First-principles data

Formula  Symmetry  experimental value  Theory  Result
MnPuO4  Cmmm  -  r²SCAN+U  site-projected magnetic moment of Mn 3.53 μ_B; site-projected magnetic moment of Pu 2.73 μ_B
Ti3FeTe6  R-3  -  DFT (r2SCAN)  site-projected magnetic moment of Fe 3.28 μ_B; site-projected magnetic moment of Te 0.09 μ_B
D03-ordered triiron aluminide  -  -  DFT (r2SCAN)  site-projected magnetic moment of Al -0.11 μ_B
rhombohedral chromium(III) chloride  R-3  ordered moment = 2.86 μB (for Cr, at 5.5 K, by neutron diffraction, on a single crystal)  r²SCAN+U+rVV10  site-projected magnetic moment of Cr 2.74 μ_B
VF3 (vanadium(III) fluoride)  I41/a  -  r²SCAN+U  site-projected magnetic moment of V 1.54 μ_B
AlIn2Sc5  I4/mmm  -  DFT (r2SCAN)  site-projected magnetic moment of Al -0.06 μ_B
MnNiN2  I-42d  -  DFT (r2SCAN)  site-projected magnetic moment of Ni -1.15 μ_B; site-projected magnetic moment of Mn 2.27 μ_B; site-projected magnetic moment of N -0.23 μ_B
Al6Ni6Zr  Immm  -  DFT (r2SCAN)  site-projected magnetic moment of Zr 0.03 μ_B
C32H20Cu2Mo4N4O17  P-1  -  r²SCAN+rVV10  site-projected magnetic moment of Cu 0.66 μ_B
GdRbF4  P4/mmm  -  DFT (r2SCAN)  site-projected magnetic moment of Gd 6.89 μ_B
InIrBa4  C2/c  -  DFT (r2SCAN)  site-projected magnetic moment of In -0.14 μ_B
AlNi14Mn  P4/mmm  -  DFT (r2SCAN)  site-projected magnetic moment of Mn 3.51 μ_B; site-projected magnetic moment of Al -0.04 μ_B
NiY4Sb  P21/m  -  DFT (r2SCAN)  site-projected magnetic moment of Ni -0.03 μ_B
K2VCl6  Pnnm  -  r²SCAN+U+rVV10  site-projected magnetic moment of V 0.97 μ_B
RaEu2PdO5  P4/mbm  -  DFT (r2SCAN)  site-projected magnetic moment of Eu 6.03 μ_B; site-projected magnetic moment of Pd -0.06 μ_B
Cu2AgBaF8  I-4  -  r²SCAN+U  site-projected magnetic moment of Ag -0.31 μ_B